First-principles data

With GGA-PBEsol, we obtain for Mo4ZrHfO16 (C2, #5) (at 5 GPa) a hole mass (harmonic mean over directions) of 1.832 m_e.
With HSE, we obtain for AgKO2 (Pmmm, #47) ((001)-plane biaxial strain: -3%) a calculated band gap of 2.43 eV.
With r²SCAN, we obtain for NiCr3N (P-4m2, #115) a volume of 10.4 Å³ per atom.
With r²SCAN, we obtain for Al4PtCo2 (Imm2, #44) an elastic Debye temperature of 423.9 K.
Calculations on C7H7BrN2S (P-1, #2) (at 1 GPa) with PET-OMat-S+D3(BJ) (machine-learned potential) yield a volume of 10.7 Å³ per atom. Experimentally, C7H7BrN2S (P-1) at ambient pressure has a volume of 11.90 Å³/atom (100 K, diffraction).
With SevenNet-0 (machine-learned potential), we obtain for Ta3Ba4LiO12 (Im-3m, #229) a lowest optical phonon at the zone centre (negative if imaginary) of -75.85 cm⁻¹.
Calculations on BiCuO2 (P63/mmc, #194) with HSE yield an onset of strong absorption (10 per μm) of 3.282 eV, a reflectance at 589 nm of 16.32 %, a refractive index at 589 nm of 2.356, an extinction coefficient at 589 nm of 0.000, a refractive index at 193 nm of 2.151 and an extinction coefficient at 193 nm of 1.387.
With r²SCAN, we obtain for Ba2Ca4Si3GeO14 (Pm) a density of 3.578 g/cm³, a mean distance to the nearest neighbour of 1.835 Å, a lattice constant a of 7.518 Å, a lattice constant b of 7.302 Å, a lattice constant c of 7.705 Å and a β of the conventional cell of 116.5 °.
Calculations on a 2D form of LaI3 with EV93 yield an ionization potential of 5.61 eV.
With HSE, we obtain for HfBaSb2O8 (C2/m, #12) (remark: doubtful) a hole mass (harmonic mean over directions) of 3.780 m_e.
Calculations on 2H-NbSe2 (-1% strain applied along the [11-20] axis) with rVV10 yield a density of states within about 0.2 eV of the Fermi level of 1.000 states/eV per atom, an energy relative to the unstrained cell of 0.796 meV/atom and a uniaxial stress, positive in tension of -1.145 GPa.
With GGA-PBEsol, we obtain for TaGaSrS5 (C2/c, #15) a volume of 22.8 Å³ per atom.